| compound | space group | system | method | average volume per atom [A^3/atom] | measured |
|---|---|---|---|---|---|
| hexagonal La<sub>2</sub>Ag<sub>6</sub>AlGa<sub>3</sub> | No. 187 | - | vdW-DF-cx | 20.3 | - |
| hexagonal diamond silicon | - | +2% biaxial strain in the (11-20) plane | DFT-PBEsol | 20.7 | unstrained Si (Fd-3m): volume 20.02 Å³/atom (298 K, diffraction) |